Simulation summary

According to PBE+D3(BJ), B3PAsSb (space group Cm) (remark: doubtful: it includes the strain energy of another functional's geometry) has a formation energy of 0.00 eV per atom.
At the LAK level, ordered LiFeP0.5As0.5 (space group P4mm, No. 99) (FM ordering) (remark: doubtful: it includes the strain energy of another functional's geometry) shows a formation energy of -0.23 eV per atom.
At the PBE+D3(BJ) level, AgInCl4 (space group C2/m) shows a formation energy of -0.96 eV per atom.
According to LDA, LaYSc2O6 (space group I-42m, No. 121) (remark: doubtful: it includes the strain energy of another functional's geometry) has a formation energy of -3.84 eV per atom.
According to PBEsol, PdPtGe (space group Amm2, No. 38) has a formation energy of -0.49 eV per atom.
According to MS2, α-quartz-type CO2 (remark: doubtful: it includes the strain energy of another functional's geometry) has a formation energy of -0.73 eV per atom.
At the PET-OMat-S (machine-learned potential) level, Cs2MoCl3Br3 (space group R3m, No. 160) shows a formation energy of -1.48 eV per atom.
At the PBE level, an ultrathin sheet of HgGeI4 shows a formation energy of -0.47 eV per atom.
At the PBE level, Heusler FeCo2Ge (space group Fm-3m) shows a formation energy of -0.16 eV per atom. In the lab, it shows a formation enthalpy of -46 kJ/mol (give or take 0.022, at 298 K, by direct synthesis calorimetry).
At the PBEsol level, IrCu (space group P-6m2, No. 187) shows a formation energy of 0.14 eV per atom.
At the PBE level, In6Se7 (space group P2_1/m, No. 11) (remark: doubtful: it includes the strain energy of another functional's geometry) shows a formation energy of -0.45 eV per atom.
At the PBE level, BaSnRu2O6 (space group P4/mmm, No. 123) shows a formation energy of -1.30 eV per atom.
According to RPBE, Nb4AlTe8 (space group F-43m, No. 216) (remark: doubtful: it includes the strain energy of another functional's geometry) has a formation energy of -0.43 eV per atom.
According to SevenNet-0 (machine-learned potential), MgO (space group P6_3mc, No. 186) has a formation energy of -2.63 eV per atom. Experiment gives MgO (periclase) a formation enthalpy of -143.81 kcal/mol (single crystal, 298.15 K, macrocrystal).
According to PBE, Mg3GaAs (space group Pm-3m, No. 221) has a formation energy of 0.08 eV per atom.
According to PET-OMAD-S (machine-learned potential), Ag2In (space group R-3m, No. 166) has a formation energy of 0.03 eV per atom.
At the optB88-vdW level, NaYZr2O6 (space group Amm2, No. 38) (initial symmetry: Cm (No. 8)) (remark: doubtful: it includes the strain energy of another functional's geometry) shows a formation energy of -3.45 eV per atom.
At the PBE level, LiO4Cl (space group Cmcm) (remark: doubtful: it includes the strain energy of another functional's geometry) shows a formation energy of -0.50 eV per atom. In experiments on LiO4Cl (Pnma), the formation enthalpy is -381 kJ/mol (298.15 K).
At the PBE level, ordered Na0.5Li0.5BO2 (space group C2, No. 5) shows a formation energy of -2.25 eV per atom.
At the PBEsol level, MnFeAs (space group P-62m, No. 189) shows a formation energy of -0.23 eV per atom.
At the PBEsol level, Cu3Au-type Pt3In shows a formation energy of -0.38 eV per atom.
At the PBE level, SnCdTe2 (space group R-3m, No. 166) shows a formation energy of -0.29 eV per atom.
At the SevenNet-l3i5 (machine-learned potential) level, AuInTe2 (space group R-3m, No. 166) shows a formation energy of -0.15 eV per atom.
At the PBE+U level, Li2FeOF3 (space group P4_1, No. 76) shows a formation energy of -2.70 eV per atom.